First-principles data

Sc₄O in Cmce, Sc 2p photoelectron line, reference: scandium, in space group 194
functional: r2SCAN
binding energy from the Fermi level: 398.27 eV
binding energy shift: -0.03 eV
initial state part of the shift: 0.13 eV
screening part of the shift: -0.16 eV

hexagonal Li₃P
functional: HSE06 + spin-orbit coupling
undoped Seebeck coefficient with scattering by density of states (900 K): -706 μV/K

15R-SiC in R3m
functional: r2SCAN
largest longitudinal e: 0.07 C/m²
largest longitudinal d: 0.1 pC/N
largest shear d: 0.1 pC/N
size of hydrostatic d: 0.1 pC/N
largest longitudinal g: 1.5 mV m/N
largest thickness coupling k2: 0.0 %

CuY₃GeS₇ in P6₃, at 600 K
functional: r2SCAN
lattice thermal conductivity within one 100 nm grain (a): 0.90 W/(m K)
lattice thermal conductivity within one 100 nm grain (b): 0.90 W/(m K)
lattice thermal conductivity within one 100 nm grain (c): 1.1 W/(m K)

Ca2Ga2O5 in Ima2
functional: r2SCAN
largest longitudinal e: 0.91 C/m²
largest longitudinal d: 6.1 pC/N
largest shear d: 10.2 pC/N
size of hydrostatic d: 0.1 pC/N
largest longitudinal g: 37.8 mV m/N
largest thickness coupling k2: 2.2 %

C14 Zn₂Mg
functional: r2SCAN
resistivity at 300 K (a): 12 μΩ cm
resistivity at 300 K (c): 12 μΩ cm
experimental value: resistivity 18.975 μΩ cm (polycrystal, 313 K, electrical conductivity, deformed sample)

SnGe₃Te₄ in Pmn2₁
functional: r2SCAN+rVV10 and r2SCAN
mean electronic permittivity: 41.49

Mg2FeSbO6 in R3
functional: r2SCAN+U and HSE06
elastic constant (C15): 3.7 GPa

RbY(SeO3)Cl2 in P-1, holes
functional: r2SCAN + spin-orbit coupling
remark: The holes are so heavy that they may hop rather than move in bands, which the calculation assumes
Seebeck coefficient at 900 K (doping 1e+18 per cm³): 837 μV/K
Seebeck coefficient at 900 K (doping 1e+19 per cm³): 638 μV/K
Seebeck coefficient at 900 K (doping 1e+20 per cm³): 440 μV/K
Seebeck coefficient at 900 K (doping 1e+21 per cm³): 244 μV/K

MgZrN2 in R-3m, electrons
functional: HSE06 + spin-orbit coupling
Seebeck coefficient at 600 K (doping 1e+18 per cm³): -579 μV/K
Seebeck coefficient at 600 K (doping 1e+19 per cm³): -382 μV/K
Seebeck coefficient at 600 K (doping 1e+20 per cm³): -194 μV/K
Seebeck coefficient at 600 K (doping 1e+21 per cm³): -61 μV/K

Zn₃CaO₄ in Cm
functional: r2SCAN
mean on site force constant (Ca): 212 N/m
mean on site force constant (Zn): 156 N/m
mean on site force constant (O): 181 N/m

InGaS3 in Cmc21, holes
functional: HSE06 + spin-orbit coupling
Seebeck coefficient at 900 K (doping 1e+18 per cm³): 792 μV/K
Seebeck coefficient at 900 K (doping 1e+19 per cm³): 594 μV/K
Seebeck coefficient at 900 K (doping 1e+20 per cm³): 396 μV/K
Seebeck coefficient at 900 K (doping 1e+21 per cm³): 207 μV/K

ThK₂F₆ in P6̄2m, electron transport
functional: r2SCAN + spin-orbit coupling
remark: The electrons are so heavy that they may hop rather than move in bands, which the calculation assumes
Seebeck coefficient at 600 K (doping 1e+18 per cm³): -816 μV/K
Seebeck coefficient at 600 K (doping 1e+19 per cm³): -618 μV/K
Seebeck coefficient at 600 K (doping 1e+20 per cm³): -420 μV/K
Seebeck coefficient at 600 K (doping 1e+21 per cm³): -221 μV/K

ZnCdTe₂ in Cm
functional: HSE06 + spin-orbit coupling
undoped conductivity over relaxation time (best conducting, 900 K): 0.00021 ×10¹⁸ per Ω m s
undoped conductivity over relaxation time (second, 900 K): 0.00020 ×10¹⁸ per Ω m s
undoped conductivity over relaxation time (third, 900 K): 0.00018 ×10¹⁸ per Ω m s

A15 RhV₃
functional: r2SCAN
volume: 13.4 Å³/atom
experimental value: volume 13.54 Å³/atom (diffraction)

ThCr2Si2-type Rh₂SrAs₂
functional: r2SCAN
rms displacement at 298 K (Sr, c): 0.117 Å
rms displacement at 298 K (Sr, perpendicular to c): 0.101 Å
rms displacement at 298 K (Rh, c): 0.126 Å
rms displacement at 298 K (Rh, perpendicular to c): 0.074 Å
rms displacement at 298 K (As, c): 0.102 Å
rms displacement at 298 K (As, perpendicular to c): 0.091 Å